orthorhombic ScRh6Ga5 (010) in No. 65 (12.8 Å thin film) was studied in DFT-r2SCAN, where its mean NN distance equals 2.563 Å, its height difference between the highest and lowest nuclei in the film equals 11.07 Å and its minimum interatomic distance equals 2.526 Å.
The (110) surface of HfZrGa2 in I41md (4.1 Å film) was studied in DFT-PBEsol, where its mean NN distance equals 2.719 Å, its height difference between the highest and lowest nuclei in the film equals 3.123 Å and its minimum interatomic distance equals 2.616 Å.
tetragonal U2Co2Sn (100) in No. 127 (7.2 Å thin film) was studied in DFT-PBEsol, where its mean NN distance equals 2.490 Å, its height difference between the highest and lowest nuclei in the film equals 5.590 Å and its minimum interatomic distance equals 2.412 Å.
The (001) surface of MnNi2 in I41/amd (21.5 Å film) was studied in DFT-PBEsol, where its mean NN distance equals 2.454 Å, its height difference between the highest and lowest nuclei in the film equals 19.75 Å and its minimum interatomic distance equals 2.421 Å.
orthorhombic CsO (110) in No. 64 (15.9 Å thin film) was studied in DFT-HSE06, where its mean NN distance equals 2.170 Å, its height difference between the highest and lowest nuclei in the film equals 14.60 Å and its minimum interatomic distance equals 1.473 Å.
Within DFT-r2SCAN, trigonal ordered Na0.5Li0.5NbSe2 (10-10) in No. 164 (6.1 Å thin film) is found to have a mean NN distance of 2.613 Å, a height difference between the highest and lowest nuclei in the film of 5.309 Å and a minimum interatomic distance of 2.544 Å.
Within DFT-HSE06, monoclinic NaHgSe (010) in No. 12 (8.0 Å thin film) is found to have a mean NN distance of 2.600 Å, a height difference between the highest and lowest nuclei in the film of 5.471 Å and a minimum interatomic distance of 2.464 Å.
orthorhombic MoPt5 (100) in No. 65 (7.8 Å thin film) was studied in DFT-r2SCAN, where its mean NN distance equals 2.641 Å, its height difference between the highest and lowest nuclei in the film equals 6.034 Å and its minimum interatomic distance equals 2.589 Å.
rhombohedral Zr3NbC2N2 (11-20) in No. 166 (6.4 Å thin film) was studied in DFT-r2SCAN, where its mean NN distance equals 2.143 Å, its height difference between the highest and lowest nuclei in the film equals 4.760 Å and its minimum interatomic distance equals 2.054 Å.
Within DFT-r2SCAN, tetragonal Sr2CuFeO3S (100) in No. 129 (7.7 Å thin film) is found to have a mean NN distance of 2.141 Å, a height difference between the highest and lowest nuclei in the film of 6.567 Å and a minimum interatomic distance of 1.842 Å.
Within DFT-r2SCAN, the (110) surface of TiNbVIr in F-43m (10.9 Å film) is found to have a mean NN distance of 2.599 Å, a height difference between the highest and lowest nuclei in the film of 9.081 Å and a minimum interatomic distance of 2.532 Å.
rhombohedral Hf6InN (11-20) in No. 148 (12.6 Å thin film) was studied in DFT-r2SCAN, where its mean NN distance equals 2.303 Å, its height difference between the highest and lowest nuclei in the film equals 11.60 Å and its minimum interatomic distance equals 2.068 Å.
rhombohedral ordered In0.75Ga0.25P0.25Sb0.75 (11-20) in No. 160 (6.6 Å thin film) was studied in DFT-r2SCAN, where its mean NN distance equals 2.657 Å, its height difference between the highest and lowest nuclei in the film equals 5.237 Å and its minimum interatomic distance equals 2.520 Å.
tetragonal BaCa2Mg (110) in No. 99 (8.7 Å thin film) was studied in DFT-r2SCAN, where its mean NN distance equals 3.538 Å, its height difference between the highest and lowest nuclei in the film equals 6.424 Å and its minimum interatomic distance equals 3.278 Å.
Within DFT-r2SCAN, tetragonal Co2NiAl5 (100) in No. 107 (5.9 Å thin film) is found to have a mean NN distance of 2.424 Å, a height difference between the highest and lowest nuclei in the film of 4.663 Å and a minimum interatomic distance of 2.342 Å.
The (100) surface of InAl4PSb4 in I-4 (14.4 Å film) was studied in DFT-r2SCAN, where its mean NN distance equals 2.575 Å, its height difference between the highest and lowest nuclei in the film equals 13.76 Å and its minimum interatomic distance equals 2.386 Å.
tetragonal NbSn2 (100) in No. 139 (7.3 Å thin film) was studied in DFT-r2SCAN, where its mean NN distance equals 2.812 Å, its height difference between the highest and lowest nuclei in the film equals 5.863 Å and its minimum interatomic distance equals 2.709 Å.
Within DFT-PBEsol, the (10-10) surface of PdNiCu2 in R-3m (6.0 Å film) is found to have a mean NN distance of 2.447 Å, a height difference between the highest and lowest nuclei in the film of 5.309 Å and a minimum interatomic distance of 2.352 Å.
Within DFT-PBEsol, orthorhombic TeSe (010) in No. 19 (9.9 Å thin film) is found to have a mean NN distance of 2.619 Å, a height difference between the highest and lowest nuclei in the film of 7.524 Å and a minimum interatomic distance of 2.502 Å.
Within DFT-r2SCAN, tetragonal RhPd4Zn5 (101) in No. 123 (11.9 Å thin film) is found to have a mean NN distance of 2.557 Å, a height difference between the highest and lowest nuclei in the film of 11.16 Å and a minimum interatomic distance of 2.472 Å.
The (11-20) surface of SrLaCu2Sb2 in P-3m1 (8.8 Å film) was studied in DFT-r2SCAN, where its mean NN distance equals 2.722 Å, its height difference between the highest and lowest nuclei in the film equals 6.990 Å and its minimum interatomic distance equals 2.477 Å.
Within DFT-r2SCAN, rhombohedral Sn2AsTe (11-20) in No. 166 (6.3 Å thin film) is found to have a mean NN distance of 2.877 Å, a height difference between the highest and lowest nuclei in the film of 4.133 Å and a minimum interatomic distance of 2.786 Å.
A freestanding sheet of orthorhombic Pd2S3 in No. 59 (1-layer slab) was studied in HSE06+D3, where its mean NN distance equals 2.229 Å, its thickness excluding van der Waals radii equals 3.546 Å, its length of lattice vector a equals 5.716 Å and its cell length b equals 5.810 Å.
monoclinic GaTaO4 (001) in No. 12 (6.4 Å thin film) was studied in DFT-HSE06, where its mean NN distance equals 1.879 Å, its height difference between the highest and lowest nuclei in the film equals 4.677 Å and its minimum interatomic distance equals 1.792 Å.
rhombohedral Rh4Ni (0001) in No. 166 (10.7 Å thin film) was studied in DFT-PBEsol, where its mean NN distance equals 2.586 Å, its height difference between the highest and lowest nuclei in the film equals 8.379 Å and its minimum interatomic distance equals 2.549 Å.
Within r2SCAN+D3(BJ), a freestanding sheet of rhombohedral GaSnTe in No. 166 (1-layer slab) is found to have a mean NN distance of 2.651 Å, a thickness excluding van der Waals radii of 8.648 Å and a length of lattice vector a of 4.296 Å.
rhombohedral Ba2PtAl2 (11-20) in No. 166 (8.6 Å thin film) was studied in DFT-PBEsol, where its mean NN distance equals 2.801 Å, its height difference between the highest and lowest nuclei in the film equals 7.495 Å and its minimum interatomic distance equals 2.497 Å.
tetragonal Au2Cu (001) in No. 139 (11.4 Å thin film) was studied in DFT-r2SCAN, where its mean NN distance equals 2.675 Å, its height difference between the highest and lowest nuclei in the film equals 9.327 Å and its minimum interatomic distance equals 2.664 Å.
Within DFT-r2SCAN, monoclinic Cu2HgIn2S5 (010) in No. 8 (5.9 Å thin film) is found to have a mean NN distance of 2.315 Å, a height difference between the highest and lowest nuclei in the film of 4.596 Å and a minimum interatomic distance of 2.213 Å.
Within DFT-r2SCAN, scheelite SrWO4 is found to have a mean NN distance of 1.927 Å, a length of lattice vector a of 5.446 Å, a lattice constant c of 11.94 Å and a mean bond length at the Sr site for 8-fold coordination of 2.599 Å. As measured, it has a = 5.417, c = 11.951 Å (powder, diffraction).
Within DFT-r2SCAN, the (001) surface of MoSi2 in Pnma (4.2 Å film) is found to have a mean NN distance of 2.460 Å, a height difference between the highest and lowest nuclei in the film of 2.597 Å and a minimum interatomic distance of 2.445 Å.
The (110) surface of GaAl2P3 in C2221 (15.5 Å film) was studied in DFT-HSE06, where its mean NN distance equals 2.329 Å, its height difference between the highest and lowest nuclei in the film equals 14.75 Å and its minimum interatomic distance equals 2.280 Å.